Computed values

According to DFT-r2SCAN, RaH2 [Fm-3m] has a shear modulus of elasticity of 16 GPa and a modulus of elasticity in tension of 40 GPa.
At the RPBE level, the (001) surface of Ta2ReAu [P4/nmm] (slab: large) shows an energy of adsorption of COOH (GGA-RPBE) of -0.05 eV, an energy of adsorption of HCOO (GGA-RPBE) of -0.47 eV and a COOH adsorption energy minus HCOO adsorption energy using the RPBE functional of 0.42 eV.
According to RPBE, WNiPt [C2/c] has an adsorption energy of atomic oxygen at the GGA-RPBE level of -0.76 eV.
In experiments on LaN (Fm-3m), the formation enthalpy is -71.5 kcal/mol (298 K). At the DFT-r2SCAN level, rock-salt LaN [Fm-3m] (no spin) shows a formation energy per atom of -1.5 eV atom⁻¹.
As measured, InLiO2 (tetragonal, I41/amd) has a band gap of 4.0 eV (powder, UV-vis diffuse reflectance). At the an optimally tuned hybrid with spin-orbit coupling level, InLiO2 [R-3m] shows a computed band gap of 4.7 eV.
At the DFT-r2SCAN level, AlAu [Pnma] shows a bulk elastic modulus of 121 GPa.
According to r²SCAN+rVV10, a (011)-oriented surface of HfGeSe4 [P21/c] has an ionization potential of 6.2 eV.
At the a fit to the RPA's screening (on r²SCAN's bands) level, Hg2Cd3TeS4 [I-4m2] shows an inverse range of the dielectric screening of 1.18 Å⁻¹.
According to DFT-HSE06, La3Cu3Bi4 [I-43d] has a computed band gap of 0.5 eV.
At the DFT-r2SCAN level, Rh2Pd3Au4Hg2Cd8 [Cmmm] shows a density ρ of 12.66 g/cm³, a decomposition energy (negative if stable) of 47 meV per atom, an energy of cohesion of 2.67 eV atom⁻¹ and a Fermi-level density of states of 0.31 per eV per atom.
According to r²SCAN, against HSE06's band edges, the H interstitial (H_i) in B3AsP2 [Cmc21] has a donor level below the CBM of 1.14 eV, an acceptor charge transition level referenced to the VBM of 0.67 eV, an ionisation energy of the defect's deepest level with respect to the closer band edge of 0.67 eV and an E_f(H_i⁺, EF = E_VBM) of 2.64 eV.
At the r²SCAN+rVV10 level, a (3-1-24)-oriented surface of MoPb12RbS14 [R-3] shows an ionization potential of 4.0 eV.
At the DFT-HSE06 level, PdNa2S [Cmcm] shows a computed band gap of 0.6 eV.
According to DFT-r2SCAN, Mg3AgLiGe2S8 [P-4] has a net magnetization of 0.0 Bohr magnetons per atom.
In the lab, MoO3 (Pnma) shows a band gap of 2.8 eV (powder, diffuse reflectance). According to DFT-HSE06, alpha-MoO3 [Pnma] has a computed band gap of 3.3 eV.
At the r²SCAN+rVV10 level, a (012)-oriented surface of Ga2Sr2Se5 [Pbca] shows a surface energy σ of 0.6 J m⁻².
According to DFT-HSE06, IrY3O6 [P21/c] has a computed band gap of 3.7 eV.
According to G0W0 with spin-orbit coupling, BeCd2O3 [Cmcm] has a computed band gap of 2.0 eV.
According to DFT-HSE06, Ga3RbO5 [Pmma] has a computed band gap of 4.0 eV.
According to DFT-HSE06, TaAsO4 [Pna21] has a computed smallest direct band-gap energy Eg,dir of 4.46 eV and a bandgap calculated with spin–orbit coupling (SOC) of 4.45 eV.
At the DFT-r2SCAN level, a (110)-oriented surface of CrNa3O4 [P-42m] shows a surface energy σ of 0.5 J m⁻².
At the r²SCANh level, PbGe51 [R3] shows a cell volume per atom of 23 Å^3/atom.
At the r²SCAN+rVV10 level, a (111)-oriented surface of Pd5Lu3 [Cmcm] shows a vacuum work function of 4.2 eV.
Measurements on ZnAs2O4 (P21/c) find a volume of 14.33 Å³/atom (diffraction). According to DFT-HSE06, ZnAs2O4 [P42/mbc] has a cell volume per atom of 15 Å^3/atom.